Computed values

## AuSb2S2 [P21/m]
r2SCAN+rVV10 results
S 3p-band center vs. E$_F$ (occupied states): -3.46 eV

## Y2FeAl3 [R-3m]
DFT (r2SCAN) results
V/N: 19 Å³ per atom

## ScRhPdGa intermetallic [#119]
DFT (r2SCAN) results
unscreened free-electron (Drude) plasma energy: 4.96 eV
unscreened plasma energy (minimum over polarisation directions): 2.63 eV
ħω of the lowest plasmon: 13.67 eV
solar absorptivity of the opaque material: 43 %
visible light transmission (VLT) through a 10 nm film: 29 %
hyperbolic bandwidth: 0.00 eV

## Sc$_3$RuPt$_2$Ga$_3$ intermetallic [#189]
DFT (r2SCAN) results
average QTAIM atomic volume of Sc: 10.5 Å3
average QTAIM atomic volume of Ru: 20.8 Å3
average QTAIM atomic volume of Pt: 25.3 Å3
average QTAIM atomic volume of Ga: 16.4 Å3

## Ge1 Se1 Th1 [#139]
DFT (r2SCAN) results
real part of the dielectric constant at a wavelength of 633 nm: 8.5
ε$_2$ at 633 nm: 7.0

## LaGa$_3$ intermetallic [#194]
DFT (r2SCAN) results
interband part of Im ε(ω) at a photon energy of 0.5 eV: 40
interband part of Im ε(ω) at a photon energy of 0.75 eV: 38
interband part of Im ε(ω) at a photon energy of 1 eV: 43
interband part of Im ε(ω) at a photon energy of 1.25 eV: 41
interband part of Im ε(ω) at a photon energy of 1.5 eV: 48
interband part of Im ε(ω) at a photon energy of 2 eV: 27

## rubidium lithium hafnium sulfide (RbLiHfS$_3$) [#63]
DFT (r2SCAN) results
elastic tensor component C$_{44}$: 17.7 GPa
elastic tensor component C$_{55}$: 40.6 GPa
elastic tensor component C$_{66}$: 18.3 GPa

## NbFeNiAl [F-43m]
DFT (r2SCAN) results
bulk modulus B: 190 GPa

## AgMn2S4 [Fd-3m]
DFT (r2SCAN) results
heat of formation: -0.7 eV/atom

## francium lithium magnesium sulfide (FrLiMgS$_2$) [#119]
r2SCAN+rVV10 results
average electron effective mass: 0.44 m_0

## Ag$_3$Au$_2$Zn$_8$ intermetallic [#166]
DFT (r2SCAN) results
real part of the dielectric constant at a wavelength of 633 nm: -16
ε$_2$ at 633 nm: 25

## HfTi$_2$Mn intermetallic [#71]
DFT (r2SCAN) results
Hf 5d PDOS at E$_F$ (states/eV/Hf atom): 0.34
Ti 3d PDOS at E$_F$ (states/eV/Ti atom): 0.68
Mn 3d PDOS at E$_F$ (states/eV/Mn atom): 0.29

## TaPd$_4$Zn$_5$ intermetallic [#123]
DFT (r2SCAN) results
nearest-neighbour Pd–Zn distance: 2.62 Å
nearest-neighbour Ta–Zn distance: 2.80 Å

## NaLi3Ti2O6 [C2/m]
DFT (r2SCAN) results
E$_g$ (r2SCAN, no SOC): 3.59 eV

## Y$_3$Pt$_4$Al$_7$ intermetallic [#12]
DFT (r2SCAN) results
absorption cross section per unit volume of a small sphere in water from 400 to 700 nm: 20 μm²/μm³
absorption cross section per unit volume of a small sphere in water from 700 to 1350 nm: 4.6 μm²/μm³

## AgF3 [Im-3]
r2SCAN shifted to the HSE06 gap results
direct absorption coefficient at 589 nm: 0.00 per μm
photovoltaic efficiency limit of a 0.5 μm film from direct optical transitions: 13.4 %

## RbK5Cl6 [C2/m]
hybrid DFT (HSE06) results
calculated band gap E$_g$: 6.5 eV

## rhombohedral KAg2IrCl6 [No. 148]
r2SCAN+rVV10 results
electron effective mass m$_n$* (density of states): 14 m_0
N$_c$ at 300 K: 1.3e+21 cm^-3
energy separation to the next conduction band: 0.01 eV
hole effective mass m$_p$*: 3.1 m_0
m*$_{DOS}$,h: 7.0 m_0
effective DOS N$_v$ (T = 300 K): 4.7e+20 cm^-3

## tetragonal yttrium phosphate
DFT (r2SCAN) results
bulk modulus B: 149 GPa
measured: bulk modulus = 149 GPa (zircon, 300 K, synchrotron powder XRD)

## Ca$_8$Au$_2$In intermetallic [#12]
DFT (r2SCAN) results
remark: elastically unstable
crystal density: 3.87 g cm⁻³

## MgHf2Ir2 [P4/mbm]
DFT (r2SCAN) results
V/N: 19 Å³ per atom

## Ir5CuGa6 [P2/m]
DFT (r2SCAN) results
hyperbolic bandwidth: 0.00 eV
interband ε$_2$ averaged over 800–2500 nm: 32

## MnNi12Sb3 [P4/mmm]
DFT (r2SCAN) results
average QTAIM charge of Mn: 0.70 e
average QTAIM charge of Ni: -0.14 e
average QTAIM charge of Sb: 0.32 e

## Ba$_4$In$_3$ intermetallic [#15]
DFT (r2SCAN) results
heat of formation: -0.4 eV/atom